With HSE06, we obtain for CuGaSeTe (I212121) a calculated energy band gap of 1.22 eV. When CuGaSeTe (I-42d) is measured, the band gap is 1.5 eV (film, optical transmittance and reflectance).
Calculations on CuAu-ordered InGaP2 (P-4m2) (-0.5% uniaxial strain along [001]) with HSE06 yield a calculated E<sub>g</sub>^dir of 1.817 eV. Measurements on unstrained InGaP2 (alloy, F-43m) find a band gap of 1.9 eV (295 K).
Calculations on TaNbPd3 (Cmcm) with PET-OMAD-S (machine-learned potential) yield a V/N of 15.5 Å³ per atom.
Calculations on trigonal ordered LiBa<sub>0.5</sub>Ca<sub>0.5</sub>As (#164) with HSE06 yield a lowest ω<sub>opt</sub>(Γ) (< 0 if imaginary) of 74.57 1/cm.
Calculations on tetragonal aluminum nitride (#136) (+2% biaxial strain in the (110) plane, other dimensions held) with r2SCAN yield an elastic strain energy of 13.15 meV per atom and an average in-plane normal stress (+ tensile, − compressive) of 9.670 GPa.
Calculations on cubic HfPdAuGa (#216) with LDA yield a V/N of 16.2 Å³ per atom.
With PET-OMat-S (machine-learned potential), we obtain for monoclinic ordered HgS<sub>0.4</sub>Se<sub>0.2</sub>Te<sub>0.4</sub> (#12) an E<sub>f</sub> of 0.01 eV/atom.
Calculations on MnGeN2 (P63/mmc) (on the lattice of CoGeN2) with PET-OMat-S (machine-learned potential) (remark: without LO-TO splitting) yield a maximum zone-center phonon frequency (no LO-TO splitting) of 751 1/cm.
With r2SCAN+rVV10, we obtain for triclinic ordered WOI<sub>2.5</sub>Br<sub>1.5</sub> (#1) a V/N of 29.4 Å³ per atom.
Calculations on NbRu2Al (Fm-3m) (+1.5% biaxial strain in the (001) plane) with rev-vdW-DF2 (remark: without LO-TO splitting) yield a maximum zone-center phonon frequency (no LO-TO splitting) of 300 1/cm.
Calculations on tetragonal Na<sub>2</sub>HgSe<sub>2</sub> (#139) (+0.8% biaxial strain in the (001) plane) with optB88-vdW yield a calculated energy band gap of 1.08 eV.
Calculations on cubic LaSc<sub>3</sub>S<sub>4</sub> (#221) (+0.75% biaxial strain in the (001) plane) with HSE06 yield a lowest ω<sub>opt</sub>(Γ) (< 0 if imaginary) of 92.69 1/cm.
With r2SCAN+rVV10+SOC, we obtain for rhombohedral Li<sub>2</sub>ZrI<sub>6</sub> (#148) a conduction-band effective mass of 1.64 mₑ.
With r2SCAN, we obtain for Au8SF6 (R-3) a volumetric mass density of 11.74 g/cc, a nearest-neighbor distance averaged over all atoms of 2.164 Å, a unit cell dimension a of 9.261 Å and an avg. 1NN shell distance (Au site) of 2.275 Å.
Calculations on orthorhombic BFCl<sub>2</sub> (#63) (at 6 GPa) with optB88-vdW (remark: without LO-TO splitting) yield a maximum zone-center phonon frequency (no LO-TO splitting) of 1187 1/cm.
Calculations on orthorhombic Ag<sub>3</sub>Sb (#59) with HSE06 yield a lowest ω<sub>opt</sub>(Γ) (< 0 if imaginary) of 49.22 1/cm.
Calculations on cubic Sr<sub>8</sub>RuPt<sub>3</sub> (#221) with HSE06 yield a calculated energy band gap of 0.00 eV.
With r2SCAN, we obtain for tetragonal KNaCdSnS<sub>4</sub> (#82) a conduction-band effective mass of 0.32 mₑ.
With HSE06, we obtain for tetragonal ordered Ga<sub>0.2</sub>Al<sub>0.8</sub>N (#87) a V/N of 8.4 Å³ per atom.
With PBEsol, we obtain for orthorhombic niobium disilicide (#63) (+2.4% biaxial strain in the (001) plane) (remark: without LO-TO splitting) a maximum zone-center phonon frequency (no LO-TO splitting) of 427 1/cm.
Calculations on YZr3Co6Al2 (R3m) with r2SCAN yield a V/N of 14.5 Å³ per atom.
Calculations on B2 LiPd with PBEsol yield a DOS near E<sub>F</sub> (about ±0.2 eV) of 0.356 states/eV per atom and a mean Fermi velocity ⟨v<sub>F</sub>⟩ of 7.571 10⁵ m/s.
With HSE06, we obtain for orthorhombic InGa<sub>6</sub>P<sub>7</sub> (#44) (+0.8% biaxial strain in the (001) plane) a calculated energy band gap of 2.11 eV.
Calculations on trigonal AlPbTe<sub>3</sub> (#162) with rev-vdW-DF2 yield an E<sub>f</sub> of -0.16 eV/atom.